Simulation summary

formula  space group  system  method  remark  enthalpy of formation [eV atom⁻¹]  measured
SrCaPBr  P4/mmm, #123  -  DFT (PBEsol)  -  -1.49  -
rhombohedral potassium niobate  R3m, #160  started as R3m  DFT (PBE)  doubtful: it includes the strain energy of another functional's geometry  -2.54  KNbO3 (orthorhombic perovskite, Amm2): formation enthalpy = -1336 kJ/mol (powder, 298 K, oxide melt solution calorimetry with thermochemical cycle)
intermetallic Fe2PtNi5  Pmmm, #47  -  PET-OMat-S (machine-learned potential)  -  -0.12  -
scandium oxide (Sc2O3)  R-3c, #167  -  r2SCAN meta-GGA  -  -3.84  Sc2O3 (cubic, Ia-3): formation enthalpy = -1909 kJ/mol
YInSiGeO7  P1  -  MACE-MPA-0 (machine-learned potential)  -  -2.58  -
Ta2NbC3 (tantalum niobium carbide)  Ima2, #46  -  DFT-LDA  -  -0.11  -
TiNbSi4 (titanium niobium silicide)  F222, #22  -  DFT (PBE)  -  -0.56  -
Ta2N2PCl  Pc, #7  -  DFT (PBE)  -  -0.70  -
ZrCoCuAs (zirconium cobalt copper arsenide)  I41/amd, #141  -  DFT (PBE)  -  -0.48  -
intermetallic SmMn9Sn4  I4/mcm, #140  -  DFT (PBE)  -  0.08  -
VPt2Te6 (vanadium platinum telluride)  -  sheet  DFT (PBE)  -  -0.30  -
Hg5Se2Te3  R3m  -  PET-MAD-S 1.6 (machine-learned potential)  -  -0.22  -